Calculated properties

When CaTi2GeO6 [Fm-3m] (on the lattice of CaTi2SnO6) is calculated with PBEsol, the mean electron mass is 0.58 electron masses.

We ran PET-OMat-S+D3(BJ) (machine-learned potential) on a sheet of InSbSe2Te (on the lattice of BiSbSe2Te) (remark: without LO-TO splitting) and found that its top optical phonon is 182 cm⁻¹.

When unstrained CuAl2 (CuAl2 type, I4/mcm) is measured, the band gap is 0 eV (a metal, no gap). We ran AM05 on CuAl2 [I4/mmm, No. 139] (-1.2% biaxial strain parallel to (001)) and found that its calculated band gap is 0.00 eV.

When Sn3C2Ge [I-4m2, No. 119] ([110] axis strained uniaxially by +1%) is calculated with PBE+D3(BJ) (remark: doubtful), the density of states within about 0.2 eV of the Fermi level is 0.094 states/eV per atom.

When LaLuSc2O6 [P-3m1, No. 164] (+1% biaxial strain parallel to (0001)) is calculated with LAK, the mean electron mass is 0.96 electron masses.

When Sn5SiGe6 [P3m1, No. 156] (+1% biaxial strain parallel to (11-20)) is calculated with GFN1-xTB (tight binding), the energy relative to the unstrained cell is 1.748 meV/atom and the mean in-plane stress, positive in tension is 1.043 GPa.

When Al5P2As3 [Imm2, No. 44] (at the lattice parameters of Ga5P2As3) is calculated with rSCAN (remark: doubtful), the mean electron mass is 0.32 electron masses.

When Cd4SSe2Te [Pmm2] (-2% uniaxial strain along [010]) is calculated with revPBE, the calculated band gap is 0.55 eV.

When RuMnO4 [Cmmm, No. 65] is calculated with rSCAN (remark: doubtful), the calculated band gap is 0.00 eV.

When Rb3K3Cu2O2 [P-4m2, No. 115] (at the lattice parameters of Rb3K3Au2O2) is calculated with PBE+U, the calculated band gap is 0.27 eV.

We ran PET-MAD-S 1.6 (machine-learned potential) on Co2InSb [P21, No. 4] ([001] axis strained uniaxially by +0.75%) and found that its energy relative to the unstrained cell is 0.271 meV/atom and its uniaxial stress, positive in tension is 0.756 GPa.

Experiment gives ZnO (P63mc) a highest zone-centre phonon of 552 cm⁻¹ (the silent B1 mode, at 10 K, by inelastic neutron scattering, on a single crystal). When BCT-ZnO ([100] axis strained uniaxially by -2.25%) is calculated with vdW-DF2 (remark: without LO-TO splitting), the top optical phonon is 541 cm⁻¹.

In experiments on Sc0.25Al0.75N (alloy, wurtzite, P63mc), the static permittivity is 22 (film, along c, 300 K, capacitance-voltage). We ran r²SCAN on ScAl3N4 [Pm-3m, No. 221] and found that its static permittivity is 34.3.

When scheelite-type KO4I is calculated with PW91, the mean electron mass is 0.75 electron masses.

When PtNi2GeSi2 [Pmm2, No. 25] is calculated with PET-OMat-S (machine-learned potential), the volume is 13.3 Å³ per atom.

In experiments on unstrained Li3N (P6/mmm), the band gap is 2.2 eV (300 K). We ran HSE06 on α-Li3N (-1% biaxial strain parallel to (0001)) and found that its calculated band gap is 2.00 eV.